First-principles data

InNa3S2 (Pmmm) by DFT-r2SCAN -> ρ_calc 2.471 g/cm^3, mean nearest-neighbour distance 2.664 Å, lattice parameter a 3.957 Å, b lattice parameter 5.212 Å, cell length c 8.079 Å, mean distance between the sulfur site and the 6 closest atoms 2.754 Å
AlB5P6 (P-6m2) by PBE+D3(BJ) -> ρ_calc 2.144 g/cm^3, mean nearest-neighbour distance 1.939 Å, lattice parameter a 3.358 Å, cell length c 21.16 Å, mean distance between the phosphorus site and the 3 closest atoms 1.939 Å
Cr3Si-type Mo3Si by DFT-PBEsol -> ρ_calc 9.125 g/cm^3, mean nearest-neighbour distance 2.503 Å, lattice parameter a 4.863 Å, mean distance between the molybdenum site and the 14 closest atoms 2.826 Å [experiment: density 8.97 g/cm³ (cubic, theoretical density), a = 4.89 Å]
PrFe2GaPb (I4mm) by DFT (LDA) (remark: not the ground state) -> ρ_calc 9.512 g/cm^3, mean nearest-neighbour distance 2.548 Å, lattice parameter a 3.975 Å, cell length c 11.70 Å, mean distance between the lead site and the 4 closest atoms 2.600 Å
CuSe (Fm-3m) by DFT-PBEsol -> ρ_calc 7.343 g/cm^3, mean nearest-neighbour distance 2.526 Å, lattice parameter a 5.052 Å, minimum distance from Cu to any other atom 2.526 Å [experiment: CuSe (P63/mmc): density 6 g/cm³]
CsMgBr3 (P63/mmc) by DFT-PBE -> ρ_calc 3.761 g/cm^3, mean nearest-neighbour distance 2.939 Å, lattice parameter a 7.824 Å, cell length c 6.611 Å, mean distance between the magnesium site and the 6 closest atoms 2.695 Å
PTaBr8 (P2/m) by PBE+D3(BJ) -> ρ_calc 4.892 g/cm^3, mean nearest-neighbour distance 2.489 Å, lattice parameter a 5.965 Å, b lattice parameter 7.338 Å, cell length c 6.612 Å, conventional unit-cell parameter β 93.29 deg
Hg3Sn (C2/m) by DFT-PBEsol -> ρ_calc 11.90 g/cm^3, mean nearest-neighbour distance 2.862 Å, lattice parameter a 5.557 Å, b lattice parameter 3.185 Å, cell length c 11.46 Å, conventional unit-cell parameter β 97.82 deg